Formula	Space group	System	Method	Remark	Net moment [μB/atom]	observed
VMoS4	P-3m1	-	PBE+D3(BJ)	-	0.13	-
TaRuSr2O6	P4/mmm	-	LAK	-	0.10	-
ordered Ba0.5Sr0.5RuO3	P4/mmm	-	DFT-r2SCAN	-	0.42	-
Ru3Ag	Pm-3m	-	PBE+D3(BJ)	-	0.43	-
CuCo	P3m1	-0.75% (0001) biaxial strain	optB88-vdW	-	0.76	-
Co7Mn	P4/mmm	-	DFT-PBEsol	-	1.35	-
Cu3PdMn2O6	C2	-	DFT-r2SCAN	-	0.62	-
SnCu3CdSiO8	R3m	-3% (0001) biaxial strain	DFT-PBEsol	-	0.21	-
Fe3Mn	R-3m	-0.5% (11-20) biaxial strain	DFT-PBEsol	-	1.76	-
ReW2S5Se	-	2D slab	DFT-PBE	-	0.08	-
CoAlY2O6	P-6m2	same cell size and shape as Y2MnCoO6	DFT-r2SCAN	-	0.40	-
D019 Fe3Ge	-	-	WC	-	1.54	saturation moment per atom = 1.637 μB (hexagonal DO19, 5 K, VSM magnetometry)
TiTaHfO6	Imm2	-	SCAN	-	0.11	-
AgLi3Nd2	R-3m	uniaxial [0001] strain of +2%	DFT-PBEsol	doubtful: the cells may be in different spin or electronic states, so their differences needn't come from the stated change	1.48	-
La2AlNiO6	P4/mmm	-	DFT-PBEsol	-	0.02	-
WTi	P4/mmm	-	DFT-r2SCAN	doubtful	0.38	-
Mn5Pd5B2	I-4	-	DFT-PBE	-	0.00	-
FeMnB2	P21/m	-0.5% (001) biaxial strain	DFT-PBEsol	-	0.78	unstrained FeMnB2 (alloy, Pnma): saturation moment per atom = 0.6816 μB (magnetometry)
Rh5FeTi2B2	P4/mbm	-	DFT-PBE	-	0.38	saturation moment per atom = 0.23 μB (5 K, at 7 T)
CuBr2	P-3m1	-	r2SCAN+rVV10	-	0.33	-
Co3PdPt3	R3	-	revPBE	-	1.02	-
FeSbO4	Cmmm	+2.4% uniaxial strain along [010]	DFT-r2SCAN	-	0.00	-
CaCu5-type LaCo5	P6/mmm	-1.5% uniaxial strain along [1-100]	DFT-PBEsol	-	1.12	unstrained LaCo5 (CaCu5 type, P6/mmm): saturation moment per atom = 1.18 μB (4.2 K)
CaCu5-type Ni5La	P6/mmm	+1% (0001) biaxial strain	DFT-PBEsol	-	0.20	-